Calculated properties

Calculations on Al4 Pt2 Ru1 (#166) with HSE yield a calculated band gap E_g of 0.00 eV.

Calculations on N2 Ti1 V1 W2 (#44) with vdW-DF yield a calculated band gap E_g of 0.00 eV.

Calculations on Al4 Ca3 Cd2 (#189) with DFT-LDA yield a calculated band gap E_g of 0.00 eV.

In the lab, InP (P63mc) shows a band gap of 1.42 eV (nanostructure, 300 K, photoluminescence). With r²SCAN, we obtain for wurtzite indium phosphide (#186) (-2.4% (11-20) biaxial strain) a calculated band gap E_g of 1.23 eV.

With B3LYP, we obtain for Ba1 La2 Te5 Zn1 (#140) a calculated band gap E_g of 1.32 eV.

Calculations on Co2 Mo1 Ti3 (#123) with HSE yield a calculated band gap E_g of 0.00 eV.

With r2SCAN0, we obtain for ordered Cd0.75Hg0.25Se (#121) a calculated band gap E_g of 1.95 eV.

With rSCAN, we obtain for ordered AlP0.5As0.25Sb0.25 (#38) (biaxially strained by +1.5% in the (001) plane, cell otherwise fixed) a calculated band gap E_g of 0.90 eV.

When MoAs2 (C2/m) is measured, the band gap is 0 eV (a metal, no gap). Calculations on molybdenum diarsenide (#12) (starting from the C2/m structure) with MS0 yield a calculated band gap E_g of 0.00 eV.

With HSE, we obtain for VNi (P21/m) (+1.6% uniaxial strain along [010], other dimensions held) a calculated band gap E_g of 0.00 eV.

With MS2, we obtain for Ag1 In2 Li1 Te4 (#82) (in the unit cell of LiAgGa2Te4) a calculated band gap E_g of 1.36 eV.

With GGA-PBEsol, we obtain for As1 Br1 Cl5 Cs2 Na1 (#107) a calculated band gap E_g of 2.87 eV.